trigonal Cr2WHfN4 (chromium tungsten hafnium nitride) (space group P3m1), -2% biaxial strain parallel to (0001) by PBEsol (remark: doubtful) => lattice constant a 2.755 Å, lattice constant c 22.08 Å, density 11.95 g/cm³, mean distance to the nearest neighbour 2.065 Å, shortest distance from Cr to its first shell of neighbours 1.990 Å, longest distance from Cr to its first shell of neighbours 2.089 Å
tetragonal Fe2Si5 (iron silicide) (space group P4/mmm), +1.5% biaxial strain parallel to (001) by PBE => lattice constant a 2.723 Å, lattice constant c 25.55 Å, density 4.418 g/cm³, mean distance to the nearest neighbour 2.360 Å, shortest distance from Fe to its first shell of neighbours 2.362 Å, longest distance from Fe to its first shell of neighbours 2.723 Å
KAuMnS2 (space group I-4m2) by SCAN (remark: not the ground state) => electron effective mass 0.20 electron masses
orthorhombic Ga3Al3P5As (space group Pmm2) by GFN1-xTB (tight binding) => volume 22.0 Å³ per atom
monoclinic SnGeSb4Se8 (space group Cm), +3% biaxial strain parallel to (010) by PET-OMat-S (machine-learned potential) => volume 31.0 Å³ per atom
Ag2PdH4 (space group I4/mmm) by PET-OMAD-S (machine-learned potential) (remark: without LO-TO splitting) => highest zone-center phonon 1629 cm⁻¹
rhombohedral SnZnO2 (tin zinc oxide) (space group R-3m) by PBE => density 6.767 g/cm³, mean distance to the nearest neighbour 2.298 Å, lattice constant a 3.293 Å, lattice constant c 16.94 Å, mean distance from the Sn site to its 6 nearest neighbours 2.536 Å
monoclinic SiGe (space group Pm) by PBEsol => formation energy 0.02 eV per atom
orthorhombic La2PdAuSi4 (lanthanum palladium gold silicide) (space group Amm2) by MACE-MPA-0 (machine-learned potential) => formation energy -0.59 eV per atom
tetragonal Pb2SnTaO6 (lead tin tantalum oxide) (space group P4/mmm) by SevenNet-0 (machine-learned potential) => lowest optical phonon at the zone centre (negative if imaginary) -96.69 cm⁻¹
rock-salt TaC, -3% biaxial strain parallel to (001) by PET-OMat-S (machine-learned potential) => lowest optical phonon at the zone centre (negative if imaginary) 443.4 cm⁻¹
orthorhombic MgZnO2 (magnesium zinc oxide) (space group Pmn21), under 10 GPa pressure by WC => calculated smallest direct gap 1.982 eV; vs experiment: MgZnO2 (alloy, P63mc): band gap 4.5 eV (film)
cubic WSi2 (tungsten silicide) (space group Fm-3m) by PBEsol => density of states within about 0.2 eV of the Fermi level 0.730 states/eV per atom, mean Fermi velocity 5.040 10⁵ m/s, energy relative to the P6222 structure 852.3 meV/atom
tetragonal TaWMo2Si8 (tantalum tungsten molybdenum silicide) (space group I-4m2) by PBE (remark: doubtful: the average over energy may be far from the value at the Fermi level itself, and can even change the other way) => density of states within about 0.4 eV of the Fermi level 0.243 states/eV per atom
Au2Pb (space group Fd-3m), +2% biaxial strain in the (001) plane by EAM (force field) (remark: without LO-TO splitting) => highest zone-center phonon 123 cm⁻¹
trigonal TiSiC2 (space group P3m1), at the lattice parameters of HfSiC2 by HSEsol => calculated smallest direct gap 1.581 eV
monoclinic AsSb3 (space group Cm) by rVV10 => shortest distance from As to its first shell of neighbours 2.708 Å, longest distance from As to its first shell of neighbours 2.787 Å
Li3Co2AgO6 (space group C2/m) by PBEsol => mean distance from the Ag site to its 6 nearest neighbours 2.282 Å
orthorhombic Zn3SSe2 (space group Immm) by LDA (remark: doubtful: it includes the strain energy of another functional's geometry) => formation energy -0.46 eV per atom
monoclinic Nb2NPO (space group P2/m) by PBEsol => density 4.733 g/cm³, mean distance to the nearest neighbour 2.162 Å, lattice constant a 5.368 Å, lattice constant b 2.821 Å, lattice constant c 6.282 Å, β of the conventional cell 114.5 °
tetragonal CrMn2GaN (chromium manganese gallium nitride) (space group P4/mmm) by LDA => lattice constant a 3.714 Å, lattice constant c 7.404 Å, density 7.986 g/cm³, mean distance to the nearest neighbour 2.000 Å, shortest distance from Cr to its first shell of neighbours 1.857 Å, longest distance from Cr to its first shell of neighbours 1.857 Å
orthorhombic GeSnO4 (space group Cmmm) by PBEsol (remark: doubtful) => static dielectric constant 13.7
orthorhombic Hf2TiMoSi4 (hafnium titanium molybdenum silicide) (space group Pmmm) by PBE => volume 16.0 Å³ per atom
cubic Ni-Cu-Al compound NiCuAl (space group F-43m) by PBEsol => density 5.972 g/cm³, mean distance to the nearest neighbour 2.380 Å, lattice constant a 5.495 Å, mean distance from the Ni site to its 4 nearest neighbours 2.380 Å
orthorhombic MnSiN2 (space group Pna21), spin-restricted by PBEsol+U (remark: doubtful: it includes the strain energy of another functional's geometry) => energy relative to the ferromagnetic start 3579 meV per Mn atom
tetragonal Co-In compound CoIn2 (space group I4/mmm) by RPBE => magnetic moment 0.28 μB per atom
HgSiNP (space group P-6m2) by LDA => density of states within about 0.2 eV of the Fermi level 0.900 states/eV per atom
B3 AlSb by PET-MAD-S 1.6 (machine-learned potential) (remark: without LO-TO splitting) => highest zone-center phonon 305 cm⁻¹; vs experiment: highest zone-centre phonon 319 cm⁻¹ (infrared reststrahlen reflectivity)
orthorhombic EuFeC4 (europium iron carbide) (space group Pbam) by PBE+U => largest spin moment on one atom 6.800 μB
tetragonal CdZnS2 (cadmium zinc sulfide) (space group P-4m2), under 1.5 GPa pressure by PBE => hole mass (harmonic mean over directions) 0.339 m_e
PbBr4 (space group P-43m) by LDA => calculated smallest direct gap 0.413 eV
cubic Sr-Sc-Ir compound SrScIr4 (space group F-43m), +4.5% biaxial strain parallel to (001) by PBEsol => volume 18.0 Å³ per atom